Within r2SCAN+SOC, ThNa$_2$P$_2$ (space group #164) is found to have a theoretical minimum vertical band gap of 1.916 eV.

Within PBE0, CdSiN2 (space group I-42d) (-0.75% biaxial strain in the (001) plane) is found to have a theoretical minimum vertical band gap of 4.366 eV.

Experimentally, unstrained MgSiO3 (enstatite, Pbca) has a band gap of 8.8 eV (300 K, normal-incidence specular reflectance). ilmenite-type magnesium metasilicate (+4.5% uniaxial strain along [0001], other dimensions held) was studied in N12-SX, where its theoretical minimum vertical band gap equals 8.184 eV.

Zn$_4$Cd$_3$Se$_7$ (space group #160) (-1% biaxial strain in the (0001) plane) was studied in PBEsol, where its theoretical minimum vertical band gap equals 0.605 eV.

Al$_3$As$_2$Sb (space group #119) (+2.25% biaxial strain in the (110) plane, other dimensions held) was studied in HSE06, where its theoretical minimum vertical band gap equals 1.647 eV.

MoZrS$_4$ (space group #6) (+1.5% biaxial strain in the (001) plane) was studied in GFN1-xTB (tight binding) (remark: doubtful: it relaxed to a cell whose proportions differ from the given one's by over 8%), where its theoretical minimum vertical band gap equals 0.258 eV.

When InGa3N4 (alloy, P63mc) is measured, the band gap is 2.55 eV (film, 105 nm, 295 K, optical transmission). InGa3N4 (space group Pmm2) was studied in r2SCANh, where its theoretical minimum vertical band gap equals 1.942 eV.

Experiment gives ZnAg2GeS4 (I-42m) a band gap of 2.5 eV (tetragonal). ZnAg$_2$GeS$_4$ (space group #121) was studied in HSE06, where its theoretical minimum vertical band gap equals 1.734 eV.